DFT results

VTaGe (P-62m) by LDA → total magnetic moment per atom 0.27 μ_B/atom
Co3Al (I4/mmm) by PET-OMat-S (machine-learned potential) → elastic tensor component C44 129.7 GPa, Hill-averaged Poisson ratio 0.340, longitudinal sound velocity vl (polycrystalline) 6.015 km s⁻¹, transverse sound velocity vt of the polycrystalline aggregate 2.963 km s⁻¹, Debye temperature from elastic constants 440.3 K
Cd8SeS3Te4 (Pm) by GGA-PBEsol → density 5.532 g/cm3, average nearest-neighbor distance 2.634 Å, a-axis length 7.568 Å, b 4.384 Å, lattice constant c 14.56 Å, β angle of the conventional unit cell 100.1 °
W2NbS3Te3 (Cm), two-dimensional crystal, 2 ML by rVV10 → density of states within about 0.2 eV of the Fermi energy 0.452 states/eV per atom
IrAsTe (Pmn21), (100) surface plane, film thickness 9.8 Å by HSE (remark: doubtful: it includes the strain energy of another functional's geometry) → γ_surf 1.48 J/m2
ordered Sc0.5In0.5N (P3m1), (11-20) surface plane, film thickness 5.3 Å by HSE → average nearest-neighbor distance 2.047 Å, slab thickness d between the centres of the outermost atoms 3.672 Å, smallest interatomic separation 1.951 Å
AuPt3Zr2Hf2 (I4mm) by r2SCAN+SOC → ΔEf -0.82 eV per atom
MgNb2Ir2 (P4/mbm), (100) surface, 3.8 Å film by HSEsol (remark: doubtful: it includes the strain energy of another functional's geometry) → γ_surf 2.61 J/m2
CoAg2Ba2O2Se2 (I4/mmm), (100) surface plane, film thickness 4.0 Å by r²SCAN → computed VBM–CBM gap 0.35 eV [experiment: bulk CoAg2Ba2O2Se2 (I4/mmm): band gap = 1.49 eV (optical)]
Sc3In3TiSe8 (R-3m) by GGA-PBEsol → computed highest occupied to lowest unoccupied eigenvalue gap 0.000 eV
NiAs-type NiPo, (10-10) surface plane, film thickness 3.6 Å by PET-MAD-S 1.6 (machine-learned potential) → γ_surf 0.61 J/m2
AlInCr4C2 (P-6m2), neutral Cr_In, pure-element reservoirs, 32-atom supercell by GGA-PBEsol (remark: doubtful) → E_f 0.21 eV
Al3AgCo (P3m1) by optB86b-vdW → density of states within about 0.4 eV of the Fermi energy 0.309 states/eV per atom
IrCuK2H6 (P-3m1) by DD-PBE0 → computed widest DOS gap near the Fermi level EF 4.184 eV, computed highest occupied to lowest unoccupied eigenvalue gap 4.184 eV
Al3Ga2AsSb4 (Cm) by GGA-PBEsol → conduction-band effective mass 0.05 m₀
GaZnAu2La (I-4m2), (100) surface plane, film thickness 8.6 Å by OFR2 → density of states within about 0.2 eV of the Fermi energy 0.696 states/eV per atom